Calculated properties

GAM predicts that a monoclinic K2CaBr4(100) slab (C2/m) (12.2 Å film) has a calculated minimum direct band gap of 4.109 eV.
HISS+SOC predicts that the (100) surface of Al2BAs3 (Imm2) (11.2 Å film) has a calculated minimum direct band gap of 1.926 eV.
DFT-HSE06 predicts that the (001) surface of SrPb2F6 (Immm) (6.2 Å film) has a calculated minimum direct band gap of 6.172 eV.
r²SCAN+D3(BJ)-ATM gives triclinic LiInI4O12 (P-1) a calculated minimum direct band gap of 3.809 eV. Experiment gives it a band gap of 4.27 eV (optical diffuse reflectance).